Calculated properties

HSEsol gives Cu₂Y₂Te in P6̄m2 a theoretical Eg of 0.00 eV.

DFT-PBEsol gives CoMoWTi in Imm2 (+0.5% [010] uniaxial strain) a theoretical Eg of 0.00 eV.

DFT-PBEsol gives Ag₂B₂S₂TeSe in C2 a directionally averaged hole effective mass (harmonic mean) of 0.462 m_0, a polycrystalline shear modulus in the Voigt-Reuss-Hill approximation of 27.94 GPa, a VRH Young's modulus of 75.08 GPa, a νH of 0.344 and a polycrystalline longitudinal elastic wave velocity vl of 4.457 km/s.

DFT-PBEsol gives AuRhV in I4mm (cell parameters taken from NbRhAu) a near-Fermi-level density of states (DOS, window half-width ≈ 0.2 eV) of 0.891 states/eV per atom, an average band velocity magnitude at EF of 2.294 10⁵ m/s, a spin polarisation of the electronic states near the Fermi level of 6.44 % and a maximum local spin moment of 0.341 μ_B.

DFT-PBEsol gives ZrHgCu₂S₂Te₂ in C2 (-2.25% [001] uniaxial strain) an electron effective mass of 0.34 m_0.

DFT (LDA) gives SnPS₃ in R3̄ a directionally averaged hole effective mass (harmonic mean) of 0.650 m_0.

DFT-PBEsol predicts that In₂GaB₂P₄N in Imm2 has a formation energy per atom of -0.08 eV per atom.

vdW-DF gives TiAl3-type Pd3In in I4/mmm (+3.6% shear strain between [100] and [001]) a near-Fermi-level density of states (DOS, window half-width ≈ 0.2 eV) of 0.385 states/eV per atom, an average band velocity magnitude at EF of 6.650 10⁵ m/s, an E_strain of 4.256 meV atom⁻¹ and a τ_shear of 2.084 GPa.

DFT-r2SCAN gives Au₂MgSiS₂TeSe in Cc a theoretical Eg of 0.00 eV.

HSE06@PBE gives a freestanding sheet of Sb₂SeS₂ a theoretical minimum direct band gap of 1.809 eV.

DFT-PBEsol predicts that SnNd₂LaO in P4/mmm has a net magnetic moment μ of 1.58 μB per atom.

DFT-r2SCAN gives NbCo2Sn in Fm-3m a unit-cell edge length a of 6.161 angstrom, a mass density of 9.357 g/cm^3 and a mean nearest-neighbour distance of 2.668 angstrom. As measured, it has a = 6.153 Å (298 K) and a density of 9.43 g/cm³ (AlCu2Mn type, X-ray density).

DFT-PBEsol predicts that FeInO4 in I41md (on the lattice of FeAlO4) has a maximum local spin moment of 1.814 μ_B.

DFT-HSE06 gives GaV₂C in P6₃/mmc (under biaxial strain of -1.2% in the (101̄0) plane) a theoretical Eg of 0.00 eV.

PET-OMat-S+D3(BJ) (machine-learned potential) predicts that TiZnCu₂S₄ in Pmn2₁ (remark: without LO-TO splitting) has a highest-frequency Γ mode without LO–TO splitting of 433 cm-1.

HSE06+D3 predicts that C₃₀H₁₂O₄ in P1̄ (pressure: 6 GPa) (remark: doubtful) has an electron effective mass of 1.92 m_0.

DFT-PBEsol predicts that Y4LaSb5 in I4/m has a theoretical Eg of 0.00 eV.

r2SCAN+D3(BJ) gives VHfSe₄ in P2₁/m (↑↓↑↓ spin stacking of (010) planes) a near-Fermi-level density of states (DOS, window half-width ≈ 0.4 eV) of 0.448 states/eV per atom, a spin polarisation of the electronic states near the Fermi level of 6.99 % and a maximum local spin moment of 1.331 μ_B.

vdW-DF-cx gives In₃Ag₂Au₄ in C2/m (remark: doubtful: it relaxed to a cell whose proportions differ from the given one's by over 8%) a near-Fermi-level density of states (DOS, window half-width ≈ 0.2 eV) of 0.296 states/eV per atom.

mBEEF predicts that SnTa in F4̄3m has a formation energy per atom of 1.71 eV per atom.

PET-OMat-S (machine-learned potential) predicts that HfWO4 in P4/nmm (-1% biaxial strain in the (001) plane) has an atomic volume of 10.6 A^3/atom.

TASK gives FeRh₄ in R3̄m (pressure: 12 GPa) a theoretical Eg of 0.00 eV.

r2SCAN+rVV10 predicts that PdHf₃O in Cmcm (remark: doubtful: it includes the strain energy of another functional's geometry) has a formation energy per atom of -1.45 eV per atom.

DFT-r2SCAN predicts that Fe₂Ca₂N₃ in C2/m (-1.6% [010] uniaxial strain) has a near-Fermi-level density of states (DOS, window half-width ≈ 0.2 eV) of 0.648 states/eV per atom, an E_strain of 1.388 meV atom⁻¹ and a uniaxial normal stress (compression negative) of -2.212 GPa.

DFT-HSE06 predicts that WGe₂ in P6₂22 has a theoretical Eg of 0.00 eV.

DFT-r2SCAN predicts that Hf3Ta2C3N2 in I4/mmm has an atomic volume of 11.6 A^3/atom.

DFT-PBEsol gives CaIrO3-type MnGeO₃ (remark: not the ground state) an atomic volume of 9.7 A^3/atom. When MnGeO3 (Pbca) is measured, the volume is 12.20 Å³/atom (diffraction).

vdW-DF2 gives GaPt in Pm3̄m a near-Fermi-level density of states (DOS, window half-width ≈ 0.2 eV) of 0.529 states/eV per atom and an average band velocity magnitude at EF of 6.964 10⁵ m/s.

DFT-r2SCAN gives Ni₇W₆ in R3̄m (+1.5% (0001) biaxial strain, out-of-plane dimension fixed) a mean nearest-neighbour distance of 2.489 angstrom, a shortest bond length from Ni to its first coordination sphere of 2.381 angstrom and a distance from nickel to the furthest atom in its first coordination sphere of 2.896 angstrom.

r2SCAN+D3(BJ)-ATM+SOC gives CH4N2O in Pnma a directionally averaged hole effective mass (harmonic mean) of 3.100 m_0.

PET-OMat-S (machine-learned potential) gives NiRbCsH₄ in I4̄m2 a wavenumber of the lowest-lying optical phonon at the Brillouin zone centre (negative if imaginary) of 59.65 cm-1.

SevenNet-0 (machine-learned potential) predicts that TiNb₄TaC₃ in Cm has a formation energy per atom of -0.59 eV per atom.